DFT results

compound; symmetry; system; theory; result; experiment
CaGeSiO5; No. 15; -; r2SCAN; calculated band gap 4.55 eV; -
Gd2CuMnO6; No. 14; -; r2SCAN; magnetic moment 0.00 μB per atom; -
OsO2F; Cc; -; r2SCAN+rVV10; formation energy -1.37 eV per atom; -
Cs3CoO3(O3); No. 12; -; r2SCAN+U; magnetic moment 0.00 μB per atom; -
PdTh2O5; No. 12; -; HSE06; calculated least direct gap 2.71 eV; -
KFeBr3; No. 62; -; r2SCAN+rVV10; magnetic moment 0.00 μB per atom; -
Ba5H8Cl2; No. 160; -; HSE06; calculated least direct gap 2.55 eV; -
GdAsO4; Cmcm; -; PBE; "density 5.25 g/cm³; energy above competing phases 79 meV/atom; cohesive energy 5.45 eV/atom"; -
CaLa2P2Cl2; No. 166; -; PBE; calculated least direct gap 1.68 eV; -
Cs2KYBr6; No. 15; -; r2SCAN+rVV10; volume 40.1 Å³ per atom; -
AuP; No. 139; -; r2SCAN; magnetic moment 0.00 μB per atom; -
Li3InCl6; No. 69; -; r2SCAN; formation energy -1.79 eV per atom; -
PuCoGa5; No. 123; -; r2SCAN; "density 9.03 g/cm³; energy above competing phases -42 meV/atom; cohesive energy 3.59 eV/atom; states at Fermi level 0.48 per eV per atom"; -
CaSnS2; No. 63; -; r2SCAN+rVV10; formation energy -1.43 eV per atom; -
Co4F11; No. 1; -; r2SCAN+U; volume 12.6 Å³ per atom; -
Cs3Fe2W9O30; P1; -; r2SCAN+U; "density 6.50 g/cm³; energy above competing phases 37 meV/atom"; -
AgRuF7; No. 4; -; r2SCAN+rVV10; formation energy -1.77 eV per atom; -
ReMnAl4; No. 181; -; r2SCAN; formation energy -0.28 eV per atom; -
Tl3OsO5; No. 51; -; r2SCAN; formation energy -0.98 eV per atom; -
Ta3Re3SiB2; No. 189; -; r2SCAN; formation energy -0.52 eV per atom; -
K2FeO3; C2/c; -; r2SCAN+U; "density 3.30 g/cm³; energy above competing phases 13 meV/atom"; -
GdRh3C; No. 221; -; r2SCAN; "density 10.98 g/cm³; energy above competing phases 8 meV/atom; cohesive energy 6.09 eV/atom; states at Fermi level 0.11 per eV per atom"; -
NaTaSe2; P63/mmc; -; r2SCAN+rVV10; formation energy -1.09 eV per atom; -
U3Rh2AuZn3; No. 189; -; r2SCAN; magnetic moment 0.00 μB per atom; -
Ti2IrB2; No. 127; -; r2SCAN; bulk modulus 261 GPa; -
SrZnO2; No. 122; -; r2SCAN; volume 14.2 Å³ per atom; SrZnO2 (Pnma): volume = 13.90 Å³/atom (diffraction)
Fr2PdCl4; No. 139; -; HSEsol; formation energy -1.55 eV per atom; -
K2CuBi; No. 63; -; PBE; formation energy -0.23 eV per atom; -
TmScS2; No. 164; -; PBE; volume 19.3 Å³ per atom; -
Ta2FeB7; No. 166; -; r2SCAN; "largest atomic moment 1.77 μB; magnetisation 0.00 T; size of the spin polarisation at Fermi level 0.0 %; lead of parallel spins over the best other order -19 meV per magnetic atom"; -
cubic SrMnO3; -; double counting: following, kelvin: 600; PBEsol+DMFT at 600 K with no U on the anions; magnetic ions' share of the states at the poorer edge of the gap by DMFT, taken as 0 if there is no gap or a wide band sets it 49 %; -
Li2PdO2; No. 71; -; PBE; calculated band gap 1.17 eV; -